Simulation summary

## HgCd₃O₄ (Pmn2₁)
DFT (r2SCAN) results
average volume per atom: 16.6 A^3/atom

## AgCd₂GaSe₂S₂ (Cm)
r2SCAN+rVV10 results
average volume per atom: 24.6 A^3/atom

## Bi₃Al₅O₁₂ (Ia3̄d)
DFT (r2SCAN) results
average volume per atom: 11.5 A^3/atom

## LaOI (P4/nmm)
r2SCAN+rVV10 results
average volume per atom: 26.3 A^3/atom
lab value: volume = 26.12 Å³/atom (diffraction)

## double perovskite Sr₂HoNbO₆
DFT (r2SCAN) results
average volume per atom: 14.0 A^3/atom

## Nb2O3 (R-3)
DFT (r2SCAN) results
average volume per atom: 13.7 A^3/atom

## Pb₃Zr₂TiO₉ (P3m1)
DFT (r2SCAN) results
average volume per atom: 13.9 A^3/atom

## Cs2Mg(H2P2O7)2·2H2O (P-1)
DFT (r2SCAN) results
average volume per atom: 12.6 A^3/atom
lab value: volume = 12.67 Å³/atom (173 K, diffraction)

## CuCo(PO₄)₂ (P2₁/m)
r2SCAN+U results
average volume per atom: 11.9 A^3/atom

## Li₂SeO₄·H₂O (P2₁)
DFT (r2SCAN) results
average volume per atom: 11.2 A^3/atom
lab value: volume = 11.30 Å³/atom (293 K, diffraction)

## Li6VCl8 (Fm-3m)
r2SCAN+U results
average volume per atom: 18.0 A^3/atom
lab value: volume = 18.18 Å³/atom (diffraction)

## Y3CuSiS7 (P63)
DFT (r2SCAN) results
average volume per atom: 20.1 A^3/atom